First-principles data

## ScSn3Si4 [Pm-3m]
PBEsol results
density of states within about 0.2 eV of the Fermi level: 0.593 states/eV per atom

## K2Se [Fm-3m], with the lattice vectors of Rb2Se
GW (G₀W₀@PBE) results
calculated band gap: 3.34 eV

## Sc2GaB3N6 [Cm]
PBEsol results
volume: 10.1 Å³ per atom

## NaW2O6 [Fm-3m]
PBEsol results
volume: 12.6 Å³ per atom

## cubic KNbO3
PBE results
volume: 13.1 Å³ per atom
experiment: KNbO3 (P4mm): volume 12.98 Å³/atom (diffraction)

## PbCd2S3 [Cc], chemically ordered, P1
RPBE results
energy relative to the Imm2 order: 0.035 meV/atom

## CsCdI2Br [Fmmm]
PBEsol results
density: 5.093 g/cm³
mean distance to the nearest neighbour: 3.089 Å
lattice constant a: 8.393 Å
lattice constant b: 11.60 Å
lattice constant c: 15.52 Å

## SiGe [P3m1], +1% uniaxial strain along [0001]
Tersoff (force field) results
remark: without LO-TO splitting
top optical phonon: 501 cm⁻¹
experiment: Si0.5Ge0.5 (diamond-type random alloy, Fd-3m): highest zone-centre phonon 490 cm⁻¹ (film, 300 K, Raman scattering)

## SnS2, two-dimensional structure, both in-plane lattice constants changed by +4.5%
PBEsol+D3(BJ) results
calculated band gap: 1.52 eV

## BAl2N3 [Immm]
PBE+D3(BJ) results
mean electron mass: 0.73 electron masses

## ordered AlP0.25As0.75 [Cm], Cm ordered phase, 46% dissimilar pairs
LDA results
energy of formation: -0.53 eV per atom

## ScY3O6 [P-3m1]
PBEsol results
calculated smallest direct gap: 3.348 eV

## Th2Sn3Bi3 [R-3m], [0001] axis strained uniaxially by -1.5%
PBEsol results
volume: 27.4 Å³ per atom

## Cd2Ge2P3Cl3 [C2/m]
PBE+D3(BJ) results
mean distance from the Ge site to its 4 nearest neighbours: 2.465 Å

## Ni3Al4 [C2/m], [010] axis strained uniaxially by +1%
PBEsol results
longest distance from Al to its first shell of neighbours: 2.501 Å

## PdPtGeSi [Pm], -3.6% uniaxial strain along [001]
PBE results
volume: 15.8 Å³ per atom

## Tm6Ni2Sb [Immm]
PBE results
energy of formation: -0.46 eV per atom

## Nb5C2N3 [Immm], -1.2% biaxial strain parallel to (001)
PET-OMAD-S (machine-learned potential) results
volume: 10.6 Å³ per atom

## RuIrSi4 [R-3m], with the lattice vectors of RuCoSi4
SCAN results
density of states within about 0.2 eV of the Fermi level: 0.351 states/eV per atom

## wurtzite InN [P63mc]
LDA results
lowest optical phonon at the zone centre (negative if imaginary): 84.73 cm⁻¹

## Ga2AlN3 [P3m1], +4.5% biaxial strain parallel to (0001)
HSE06@PBE results
calculated smallest direct gap: 2.874 eV
experiment: Ga2AlN3 (alloy, P63mc): band gap 4.09 eV (film, photoluminescence peak)

## RhAl3 [Pm-3m]
MACE-MPA-0 (machine-learned potential) results
shear modulus (Hill average): 48.93 GPa
Young's modulus (Hill average): 132.1 GPa
elastic constant C11: 197.8 GPa
elastic constant C12: 121.5 GPa
elastic constant C44: 57.78 GPa
Poisson's ratio (Hill average): 0.350

## AlN [Fm-3m]
WC results
calculated smallest direct gap: 5.623 eV
experiment: AlN (F-43m): smallest direct gap 5.93 eV (film, spectroscopic ellipsometry)

## CoCr2VO6 [C2]
PBE+U results
net moment: 0.00 μB per atom